Compound, Space group, Case, Method, Remark, Result, experiment
KErTe2, R-3m, -, DFT (r2SCAN), -, atomic volume 35.0 A^3/atom, volume 34.06 Å³/atom (diffraction)
TiNbB2, Amm2, "(001) surface, slab: large", DFT (r2SCAN), -, ΔE_O* (r2SCAN) -2.118 eV, -
Ti8CoOs3, P4/mmm, -, DFT (r2SCAN), the magnetic order is undecided, largest local moment 1.31 Bohr magnetons; μ_0M_s 0.00 T; Fermi-level spin polarization magnitude 0.00 %; energy advantage of parallel spin alignment over the best alternative arrangement 0.0 meV per magnetic atom, -
hexagonal GeSb4Te7, P-3m1, interstitial Sc, a hydrogen-like model (on r²SCAN+rVV10's band mass), a hydrogen-like estimate, "defect donor level below the conduction band edge 0.00 eV; min(ET − EV, EC − ET) for the deepest defect level 0.01 eV", -